Band gap, by material and method

Rb2CdP2Se6 (P21/c): lab: 2.66 eV (optical gap, monoclinic, single crystal, single-crystal transmission); 2.58 eV (monoclinic) | calculated: HSE06 hybrid DFT 2.84 eV; r2SCAN+rVV10 2.24 eV
BaMgBiF (P4/nmm): lab: 0.9 eV (LaOAgS-type (1111) tetragonal, powder, diffuse reflectance) | calculated: PBE0 2.23 eV; DFT-LDA 1.00 eV; HSE06 hybrid DFT 1.50 eV
LaSi5 (C2/m): lab: 0 eV (a metal, no gap) | calculated: HSE06 hybrid DFT 0.00 eV; r2SCAN meta-GGA 0.00 eV
inverse Heusler Mn2CoGa (F-43m): lab: 0 eV (metallic, no gap) | calculated: DFT (PBE) 0.00 eV; HSE06 hybrid DFT 0.00 eV; PBEsol+DMFT 0.00 eV
TiSnO3 (R-3): lab: 1.82 eV (powder, diffuse reflectance) | calculated: DFT-LDA 1.54 eV; DFT (PBE) 1.74 eV; r2SCAN meta-GGA 1.54 eV
Co2MnGe (Fm-3m): lab: 0 eV (L21 Heusler, metallic, no gap) | calculated: r2SCAN meta-GGA 0.00 eV; DFT (PBEsol) 0.00 eV; DFT (PBE) 0.00 eV
U2Rh2In (P4/mbm): lab: 0 eV (a metal, no gap) | calculated: DFT (PBEsol) 0.00 eV; r2SCAN meta-GGA 0.00 eV; DFT-LDA 0.00 eV
SbAs (R3m): lab: 0 eV (metallic, no gap) | calculated: DFT (PBE) 0.00 eV; HSE06 hybrid DFT 0.00 eV; DFT (PBEsol) 0.00 eV
LuAg (Pm-3m): lab: 0 eV (B2 (CsCl type), a metal, no gap) | calculated: r2SCAN meta-GGA 0.00 eV; DFT (PBEsol) 0.00 eV; DFT-LDA 0.00 eV
PbTa3S6 (P63/mcm): lab: 0 eV (a metal, no gap) | calculated: DFT (PBEsol) 0.00 eV; DFT-LDA 0.00 eV; DFT (PBE) 0.00 eV
Ce2Rh3Si5 (Ibam): lab: 0 eV (a metal, no gap) | calculated: r2SCAN meta-GGA 0.00 eV; DFT (PBE) 0.00 eV
TlSn2I5 (I4/mcm): lab: 2.14 eV | calculated: r2SCAN+rVV10 1.55 eV; HSE06 hybrid DFT 1.94 eV; HSE06+D3 1.88 eV